Simulation summary

We ran r²SCAN on Y₅S₇ [C2/m] and found that its theoretical bandgap energy is 0.00 eV.
We ran r2SCAN+rVV10 on LaSbTe [P4/nmm] and found that its theoretical bandgap energy is 0.00 eV.
When zirconium molybdate [C2/m] is calculated with G0W0 with spin-orbit coupling, the theoretical bandgap energy is 4.85 eV.
We ran r2SCANh on Ba₇BeSn₁₂O₃₂ [Cm] and found that its theoretical bandgap energy is 3.39 eV.
When Sm₂CuGe₂O₈ [Cm] is calculated with HSE06 (remark: 4f levels left out), the theoretical bandgap energy is 4.04 eV.
When Cu2GeSe3 [Cc] is calculated with HSE06, the theoretical bandgap energy is 0.46 eV. Experiment gives Cu2GeSe3 (Cc) a band gap of 0.81 eV (300 K, optical absorption edge).
We ran r²SCAN on tricopper arsenide [Pmmn] and found that its theoretical bandgap energy is 0.00 eV.
We ran r²SCAN on iridium disulfide [Pnma] and found that its theoretical bandgap energy is 0.63 eV. As measured, IrS2 (Pnma) has an optical gap of 0.9 eV (298 K).
When aluminum sulfide [R3̄c] is calculated with r2SCAN+rVV10, the theoretical bandgap energy is 2.86 eV. Measurements on Al2S3 (α, P61) find a band gap of 4.1 eV (300 K).
When Tl₂Cu₂Hf₃Se₈ [C2/m] is calculated with HSE06, the theoretical bandgap energy is 1.29 eV.
We ran HSE06 on hexagonal RbMgF3 [P63/mmc] and found that its theoretical bandgap energy is 9.43 eV.
We ran r²SCAN on Cu2MgSnS4 [I-4] and found that its theoretical bandgap energy is 0.67 eV. In the lab, Cu2MgSnS4 (I-4) shows a band gap of 1.55 eV (film, optical absorption).
We ran r²SCAN on uranium digermanide [Cmmm] and found that its theoretical bandgap energy is 0.00 eV. Experiment gives it a band gap of 0 eV (orthorhombic, a metal, no gap).
We ran r²SCAN on Fe₅Ga₂Si [C2/m] and found that its theoretical bandgap energy is 0.00 eV.
We ran DD-r2SCANH with spin-orbit coupling on Lu₃AlO₆ [R3̄] and found that its theoretical bandgap energy is 7.39 eV.
When Ag4CdSi2S7 [Cc] is calculated with an optimally tuned hybrid with spin-orbit coupling, the theoretical bandgap energy is 2.89 eV.
When ThTaC₂ [R3̄m] (non-spin-polarized) is calculated with r²SCAN, the theoretical bandgap energy is 0.00 eV.
We ran r2SCAN+D4 on Hg₂TeI₃ [P2₁/c] and found that its theoretical bandgap energy is 2.03 eV.
We ran HSE06 on Ba4BiO6 [R-3c] and found that its theoretical bandgap energy is 0.39 eV.
When Hg3BeTe4 [P-43m] is calculated with HSE06, the theoretical bandgap energy is 0.92 eV.
When strontium zinc oxide [Pnma] is calculated with HSE06, the theoretical bandgap energy is 3.85 eV. In the lab, SrZnO2 (Pnma) shows a band gap of 3.95 eV (nanostructure, optical absorption edge).
We ran HSE06 on CoAs₂O₆ [P3̄1m] and found that its theoretical bandgap energy is 4.27 eV.
When PbMg15Ge8Si8N32 [P1] (start: r²SCAN) is calculated with GW (G₀W₀@r2SCAN), the theoretical bandgap energy is 2.79 eV.
We ran DD-r2SCANH with spin-orbit coupling on MgZr₂O₅ [Cmcm] and found that its theoretical bandgap energy is 7.38 eV.
When tin telluride [Pnma] (start: HSE06) is calculated with GW (G₀W₀@HSE06), the theoretical bandgap energy is 0.42 eV. In the lab, SnTe (NaCl type, Fm-3m) shows a band gap of 0.18 eV (at L).
When Cu₂ZnSiTe₂S₂ [C2] is calculated with DD-r2SCANH with spin-orbit coupling, the theoretical bandgap energy is 1.71 eV.
We ran HSE06 on LuAg₄Ir₃(SO₄)₈ [C2/m] and found that its theoretical bandgap energy is 3.55 eV.
When RbAg7B24O40 [P1] is calculated with r2SCANh, the theoretical bandgap energy is 3.78 eV.
When W2NiP3 [C2/m] is calculated with r²SCAN, the theoretical bandgap energy is 0.00 eV.
We ran r²SCAN on Ba₂WO₅ [Pnma] and found that its theoretical bandgap energy is 3.25 eV. In experiments on it, the band gap is 3.9 eV (powder, UV-vis diffuse reflectance).
When HfNi₆Si₄ [P6̄m2] is calculated with r²SCAN, the theoretical bandgap energy is 0.00 eV.
We ran HSE06+D3 on ZnGaAsS [R3m] and found that its theoretical bandgap energy is 2.04 eV.